Calculated properties

ScGaN2 (P4/mmm) by WC -> cell volume per atom 10.6 Å^3/atom
HgZnTe2 (R3m) by PBEsol -> cell volume per atom 31.2 Å^3/atom
CuAl3 (C2/m) by PBEsol -> cell volume per atom 14.7 Å^3/atom
rock-salt PbSe (Fm-3m) by PBEsol -> cell volume per atom 28.3 Å^3/atom; vs lab value: volume = 28.67 Å³/atom (298 K, diffraction)
In2GaAl3P6 (P31m) by PBEsol -> cell volume per atom 21.9 Å^3/atom
Zr4CP4 (I4/mmm) by PBEsol -> cell volume per atom 23.6 Å^3/atom
GaBSb2 (P-4m2) by PBE -> cell volume per atom 23.8 Å^3/atom
zinc-blende AlN by PBE -> cell volume per atom 10.7 Å^3/atom; vs lab value: AlN (P63mc): volume = 10.43 Å³/atom (diffraction)